Calculated properties

HgZnSSe [R3m], -3.6% uniaxial strain along [0001] / LDA (remark: without LO-TO splitting) / highest zone-center phonon: 309 cm-1
cubic perovskite BaTiO$_{3}$, -0.5% axial strain in the [110] direction / PET-MAD-S 1.6 (machine-learned potential) (remark: without LO-TO splitting) / highest zone-center phonon: 463 cm-1 [experimental value: unstrained BaTiO3 (P4mm): highest zone-centre phonon = 519 cm⁻¹ (polycrystal, Raman)]